1. lanthanum rhodium germanide (LaRhGe) [C2/m], (010) slab, 8.8 Å thick layer: DFT-r2SCAN density of states within about 0.2 eV of the Fermi level 0.732 states/eV per atom
2. intermetallic La2Cu3Ga6 [P-62m], (10-10) slab, 19.7 Å thick layer: DFT-r2SCAN mean distance to the nearest neighbour 2.594 Å, distance between the film's outermost nuclei 17.75 Å, shortest distance between two atoms 2.382 Å
3. Ti2CPb [C2/m]: DFT-r2SCAN density of states within about 0.4 eV of the Fermi level 0.592 states/eV per atom, shear modulus (Hill average) 58.37 GPa, Young's modulus (Hill average) 151.4 GPa, Poisson's ratio (Hill average) 0.296, longitudinal speed of sound in a polycrystal 4.929 km/s, transverse speed of sound in a polycrystal 2.651 km/s
4. Ga2BN3 [Imm2], (100) surface, 7.4 Å film: HSE12s ionization energy 6.16 eV
5. rubidium potassium tin antimonide (RbK2SnSb3) [Cm], (010) slab, 10.8 Å thick layer: DFT-HSE06 (remark: doubtful) work function 3.21 eV
6. vanadium silicide (VSi2) [I4/mmm], point defect Ge(Si), substitution level 1/18: DFT-r2SCAN substitution energy 0.64 eV
7. Ge10Si3C3 [P3m1], neutral Si vacancy (next to 4 Ge), 48-atom cell, from the pure elements: DFT (LDA) (remark: doubtful: it includes the strain energy of another functional's geometry) defect formation energy 0.94 eV
8. La2ZnGe [Fm-3m], neutral La vacancy, 32-atom cell, from the pure elements: DFT-HSE06 (remark: doubtful: it includes the strain energy of another functional's geometry) defect formation energy 1.62 eV
9. barium palladium germanide (BaPd3Ge) [Imma], point defect Si(Ge), substitution level 1/6: PET-OMAD-S (machine-learned potential) substitution energy -0.31 eV
10. intermetallic NbRhCuIn [F-43m], substitutional vanadium on the niobium site, substitution level 1/8: MACE-MPA-0+D3(BJ) (machine-learned potential) substitution energy 0.56 eV
11. gamma-GaSe [R3m], V substituting for Se (site 2 of 2), 1 in 14: HSE06+SOC (remark: doubtful) computed widest gap near the Fermi level 0.991 eV, computed gap between filled and empty levels 0.991 eV; vs experimental value: undoped GaSe (R3m): band gap = 2.0 eV
12. KBrF6 [R-3m]: DD-RSH-CAM computed widest gap near the Fermi level 8.031 eV, computed gap between filled and empty levels 8.031 eV
13. Hf3ZrN4 [P-6m2], S substituting for N (next to 6 Hf), 1 in 16: DFT (LDA) density of states within about 0.4 eV of the Fermi level 0.265 states/eV per atom
14. intermetallic In9SnBi2 [P4/mmm], point defect V(In) (q = 0) (site 2 of 4), 24-atom host supercell, chemical potentials taken from the elemental phases: r2SCAN+SOC (remark: doubtful: it includes the strain energy of another functional's geometry) defect formation energy 0.08 eV
15. intermetallic LaZrPd2, thin film exposing the (110) face, film thickness ~7 Å, plane indexed on the ordered lattice: DFT-PBEsol (remark: doubtful) density of states within about 0.2 eV of the Fermi level 0.805 states/eV per atom
16. intermetallic CaAuZn3 [C2/c], point defect In(Au), substitution level 1/6: vdW-DF2 (remark: doubtful: it includes the strain energy of another functional's geometry) substitution energy 1.22 eV
17. titanium molybdenum nitride (TiMo5N6) [I4/mmm]: MACE-MPA-0 (machine-learned potential) bulk modulus 229 GPa
18. intermetallic Ca2RhZn3 [R-3m], point defect V(Rh) (q = 0), cell size N_atoms = 24: WC density of states within about 0.4 eV of the Fermi level 0.571 states/eV per atom
19. Ca3La2 [R-3m], neutral La vacancy, 35-atom cell, Ca-rich: DFT-r2SCAN defect formation energy 1.84 eV
20. Ga5NPAs3 [Cm], (010) slab, 5.7 Å thick layer: HSEsol computed band gap 1.38 eV
21. Y6Ir3CoNi2Zn3 [Imm2]: SOGGA density of states within about 0.4 eV of the Fermi level 0.669 states/eV per atom
22. ordered PtSe0.75S0.25 [Pm-3m]: BEEF-vdW density of states within about 0.4 eV of the Fermi level 0.541 states/eV per atom, shear modulus (Hill average) 30.83 GPa, Young's modulus (Hill average) 85.14 GPa, Poisson's ratio (Hill average) 0.381, longitudinal speed of sound in a polycrystal 3.682 km/s, transverse speed of sound in a polycrystal 1.614 km/s
23. intermetallic Ru3Rh5 [Pmm2]: BEEF-vdW density of states within about 0.4 eV of the Fermi level 1.277 states/eV per atom
24. strontium tin germanide (Sr2SnGe2) [P4/mbm], point defect V(Sn) (q = 0), 30-atom host supercell, chemical potentials taken from the elemental phases: SevenNet-l3i5 (machine-learned potential) (remark: doubtful: the cell's symmetry or starting geometry may have kept it from a lower structure) defect formation energy 1.01 eV
25. monoclinic NaSbS2 [C2/c]: DFT-HSE06 lattice constant a 8.274 Å, lattice constant b 8.388 Å, lattice constant c 6.841 Å, density 3.534 g/cm³, mean distance to the nearest neighbour 2.564 Å, β of the conventional cell 124.2 °; vs experimental value: a = 8.249, b = 8.278, c = 6.851 Å (monoclinic, powder XRD, on the paper's own axes); NaSbS2 (β, NaCl type, high-temperature modification, Fm-3m): density = 3.6 g/cm³ (X-ray density)
26. intermetallic SrAg3Al2 [Cmcm], point defect V(Ag) (q = 0) (8-fold site), 24-atom host supercell, chemical potentials taken from the elemental phases: SCAN+rVV10 (remark: doubtful: it includes the strain energy of another functional's geometry) defect formation energy 1.17 eV
27. MnGa2SbO8 [Cmmm], point defect V(Ga) (q = 0), cell size N_atoms = 24: HSE03 net spin moment of the cell 1 μB, largest spin moment on one atom 2.527 μB
28. titanium manganese selenide (Ti4MnSe8) [R-3m]: DFT-PBEsol lattice constant a 7.002 Å, lattice constant c 18.74 Å
29. barium magnesium germanide (BaMg2Ge2), thin film exposing the (100) face, ~9 Å thick, outermost Mg replaced by Cd: vdW-DF3-opt2 work function 3.60 eV
30. intermetallic Ti5MoZn4 [P4/mmm], (110) slab, 6.7 Å thick layer: DFT-HSE06 (remark: doubtful: it includes the strain energy of another functional's geometry) surface energy 2.10 J/m2
31. Sr4MoVO8 [Cmmm]: DFT-r2SCAN density of states within about 0.4 eV of the Fermi level 0.226 states/eV per atom, spin polarisation near the Fermi level 83.82 %, largest spin moment on one atom 1.251 μB
32. delafossite AgInO2, point defect Zr(Ag), substitution level 1/16: DFT-r2SCAN substitution energy -1.58 eV